First-principles data

| Formula | Space group | Case | Functional | Remark | Result | expt. |
|---|---|---|---|---|---|---|
| RbPtO₆Cl | P312 | +1% uniaxial strain along [0001], other dimensions held | AM05 | - | calculated minimum direct energy gap 1.798 eV | - |
| ScZrCu₂ | P4mm | - | DFT (PBEsol) | - | DOS within ~0.2 eV of E_F 0.873 states/eV per atom; average band velocity magnitude at E_F 2.785 10⁵ m/s; polycrystalline shear modulus in the Voigt-Reuss-Hill approximation 45.93 GPa; Young's modulus (Voigt–Reuss–Hill average) 120.3 GPa; C11 147.0 GPa; C12 81.15 GPa | - |
| Rh₃As₂ | P3̄m1 | - | DFT-LDA | - | enthalpy of formation -0.30 eV per atom | - |
| ilmenite-type MnNiO₃ | - | - | DFT (PBEsol) | - | magnetic moment per atom 0.20 μ_B/atom | saturation moment per atom = 0.14 μB (ilmenite, approximate, per formula unit) |
| Ga | Cmcm | at 12 GPa | r2SCAN meta-GGA | without LO-TO splitting | highest phonon wavenumber at q = 0 (without LO–TO splitting) 235 cm^-1 | Ga (Cmce) at ambient pressure: highest zone-centre phonon = 246 cm⁻¹ (Raman scattering) |
| ordered Cs₀.₂₅Rb₀.₅K₀.₂₅F | Imm2 | on the lattice of CsRb2AgF4 | DFT (PBEsol) | without LO-TO splitting | highest phonon wavenumber at q = 0 (without LO–TO splitting) 333 cm^-1 | - |
| ordered Cs₀.₅K₀.₅HI₂ | I422 | at 0.5 GPa | HSE06 hybrid DFT | - | volume strain ε_V -5.444 % | - |
| K₂Li₂SnSe₄ | C2/m | - | rev-vdW-DF2 | - | enthalpy of formation -0.98 eV per atom | - |
| WS₃ | P4/ncc | - | PET-MAD-S 1.6 (machine-learned potential) | doubtful: it relaxed to a cell whose proportions differ from the given one's by over 8% | max. Γ phonon freq. (computed cell) 538.7 cm^-1 | - |
| TlGeSbCl₆ | P312 | - | HSE06 hybrid DFT | - | calculated band-gap energy 3.42 eV | - |
| HfZn₃Ga₃ | R3̄m | on the lattice of VZn3Ga3 | HSEsol | - | calculated band-gap energy 0.00 eV | - |
| Cu₂SiS₃ | Cmc2₁ | +0.75% biaxial strain in the (010) plane | r2SCAN meta-GGA | - | static k value 9.7 | - |